## ZrSi2-type HfSi$_{2}$
r2SCAN, from the Fermi surface results
mean plasma frequency: 3.92 eV
expt.: plasma energy = 1.5 eV (Drude parameters from optical data collated by Nava et al.)

## RhLuO$_{3}$ perovskite
DFT-HSE06 results
calculated least direct gap: 2.77 eV
calculated band gap with spin-orbit coupling: 2.71 eV
expt.: band gap = 2.2 eV (perovskite, approximate value)

## Zn5Te4S [Imm2]
strained cells' stresses (r2SCAN+rVV10) results
longitudinal modulus, as AMSET was given it: 92 GPa

## Y$_{2}$B$_{3}$C$_{2}$ [Cmmm]
DFT-r2SCAN results
phonon-limited resistivity at 300 K along the best direction: 16.10 μΩ cm

## Ag$_{3}$NaO$_{2}$ [Ibam]
DFT-r2SCAN results
density: 6.61 g/cm³
energy above competing phases: -25 meV/atom
cohesive energy: 3.13 eV/atom

## Cr$_{4}$SiSe$_{8}$ [F$\bar{4}$3m]
r2SCAN+U, Reuss's bound at 300 K results
Reuss bulk modulus at 300 K by r2SCAN+U: 51.6 GPa

## scheelite-type BaMoO4 [I41/a]
DFT-HSE06 results
calculated band gap: 5.73 eV
expt.: optical gap = 4.47 eV (scheelite, powder, ball-milled 30 min at 850 rpm, crystallite size 27 nm, UV-Vis absorption)

## hcp Zn [P63/mmc], no spin
DFT-r2SCAN results
volume: 14.4 Å³ per atom
expt.: Zn (P63/mmc): volume = 15.21 Å³/atom (diffraction)